Calculated properties

Q: What does optB86b-vdW give for ZrTaSe2Te2 [P-3m1]?
A: The calculated band-gap energy is 0.0 eV.

Task: estimate the DFT-r2SCAN result for VCoGe [#62] (-1.6% (001) biaxial strain).
Answer: first-shell Co bond distance (max.) 2.878 angstrom and strain component in the direction normal to (001) 1.411 %

Q: What does r²SCAN+D3(BJ) give for Sn2PtS3Se3 [#156]?
A: The ΔHf is -0.5 eV per atom.

Task: estimate the HISS result for NbCo2 [#194] (-1.5% strain along [0001], no Poisson relaxation).
Answer: density of electronic states g(E) within roughly 0.4 eV on either side of the Fermi level 0.373 states/eV per atom, spin polarization near EF 8.75 % and highest spin magnetic moment among all atomic sites 2.093 Bohr magnetons

Q: What does DFT-PBEsol give for BaSrAl4Ge4 [#65] (+1.5% [100]/[001] shear strain)?
A: The density of electronic states g(E) within roughly 0.2 eV on either side of the Fermi level is 0.212 states/eV per atom and the shear stress is 0.231 GPa.

Task: estimate the DFT-r2SCAN result for a sheet of Ge2S3Te (-0.8% biaxial strain in its plane).
Answer: calculated band-gap energy 0.0 eV

Q: What does rVV10 give for C10H8Cl2AgI2N2 [#2]?
A: The cell volume per atom is 14 A^3/atom.

Task: estimate the HSE06+D3 result for C7H5Br2NO2 [#2] (under an applied pressure of 3 GPa).
Answer: calculated band-gap energy 3.6 eV

Task: estimate the DFT-PBEsol result for Hg2CdTe3 [#164].
Answer: density of electronic states g(E) within roughly 0.2 eV on either side of the Fermi level 0.484 states/eV per atom

Task: estimate the LDA (VWN) result for Ir3Si2 [#164] (+2% (0001) biaxial strain).
Answer: density of electronic states g(E) within roughly 0.2 eV on either side of the Fermi level 0.209 states/eV per atom

Q: What does DFT-PBEsol give for La3Ru2Ga3 [#12] (remark: without LO-TO splitting)?
A: The ω_max(Γ) is 256 1/cm.

Q: What does DFT-HSE06 give for Ni3Pt4Cu [#123]?
A: The density of electronic states g(E) within roughly 0.2 eV on either side of the Fermi level is 0.337 states/eV per atom, the spin polarization near EF is -29.89 % and the highest spin magnetic moment among all atomic sites is 1.340 Bohr magnetons.

Task: estimate the DFT-r2SCAN result for NaAuTe [#194].
Answer: C44 5.76 GPa, Poisson's ratio (Voigt–Reuss–Hill average) 0.340, polycrystalline P-wave velocity 2.703 km s⁻¹, S-wave velocity of the polycrystalline material 1.330 km s⁻¹ and θD^el 148.8 K

Task: estimate the HSE06+D3 result for C4H12F4O2Se2Sn2 [#2] (under uniaxial strain of +2.4% in the [100] direction).
Answer: first-shell O bond distance (max.) 1.713 angstrom and average transverse strain -0.823 %

Q: What does DFT (LDA) give for V4AuAlB2 [#187]?
A: The ΔHf is -0.3 eV per atom.

Task: estimate the AM05 result for ZrTa2Fe3 [#123].
Answer: cell volume per atom 14 A^3/atom

Task: estimate the r²SCAN+D3(BJ) result for C10H18Br2N4S2Sn [#2] (under uniaxial strain of -1.2% in the [010] direction) (remark: doubtful: the cell's symmetry or starting geometry may have kept it from a lower structure).
Answer: hole effective mass (harmonic mean over directions) 3.427 m_0 and strain energy per atom 0.130 meV atom⁻¹

Task: estimate the AM05 result for KNaMnH6 [#129] (remark: doubtful: it includes the strain energy of another functional's geometry).
Answer: ΔHf -0.1 eV per atom

Task: estimate the DFT-HSE06 result for Ca3V2O8 [C2/m] (-2.25% uniaxial strain along [010], other dimensions held).
Answer: calculated band-gap energy 5.1 eV
In experiments on unstrained Ca3V2O8 (R3c), the band gap is 3.55 eV (powder, UV-vis diffuse reflectance).

Q: What does SevenNet-l3i5 (machine-learned potential) give for Nb5Ag [#65] (under uniaxial strain of -0.8% in the [001] direction)?
A: The strain energy per atom is 0.181 meV atom⁻¹ and the uniaxial normal stress (compression negative) is -0.400 GPa.

Task: estimate the DFT-PBEsol result for PbNiBiF [P4/nmm] (+1.5% uniaxial strain along [001]) (remark: doubtful: the k-mesh, or the interpolation on it, may be too coarse).
Answer: density of electronic states g(E) within roughly 0.2 eV on either side of the Fermi level 0.610 states/eV per atom

Q: What does TM give for Mn2FePt2CoAl2 [#115] (remark: doubtful: it includes the strain energy of another functional's geometry)?
A: The ΔHf is -0.5 eV per atom.

Q: What does r²SCAN+rVV10 give for Sn3S2Te4 [#156]?
A: The density of electronic states g(E) within roughly 0.2 eV on either side of the Fermi level is 0.219 states/eV per atom.

Task: estimate the DFT-r2SCAN result for Cs3KRb2O6 [#44] (+1.2% (001) biaxial strain).
Answer: CBM effective mass 0.62 m_0

Q: What does PET-MAD-S 1.6 (machine-learned potential) give for SrCaPt6Al4 [#191]?
A: The ΔHf is -1.1 eV per atom.

Task: estimate the DFT-r2SCAN result for SrAu2Al2 [#129].
Answer: cell volume per atom 21 A^3/atom

Task: estimate the DFT-r2SCAN result for Cd4ZnS3Te2 [#8].
Answer: calculated lowest direct band-gap energy E_dir 1.022 eV

Q: What does GAM give for Ga2Al2NAs3 [P-4m2] (+2.25% biaxial strain in the (001) plane, other dimensions held)?
A: The calculated band-gap energy is 0.5 eV.

Task: estimate the DFT-PBEsol result for LaFeSi [#129].
Answer: calculated band-gap energy 0.0 eV

Q: What does DFT-PBEsol give for Zr6FeCd5 [#71]?
A: The lattice parameter along the a axis is 4.815 angstrom, the unit cell dimension b is 7.043 angstrom, the c-axis lattice parameter is 14.17 angstrom, the density ρ is 8.052 g/cm3 and the average nearest-neighbor distance ⟨dNN⟩ is 2.806 angstrom.

Task: estimate the DFT-r2SCAN result for TiTa3Co7Cu [#156].
Answer: density of electronic states g(E) within roughly 0.4 eV on either side of the Fermi level 1.071 states/eV per atom, spin polarization near EF -3.95 % and highest spin magnetic moment among all atomic sites 1.542 Bohr magnetons

Q: What does rev-vdW-DF2 give for SbSe2 [C2]?
A: The calculated lowest direct band-gap energy E_dir is 0.550 eV.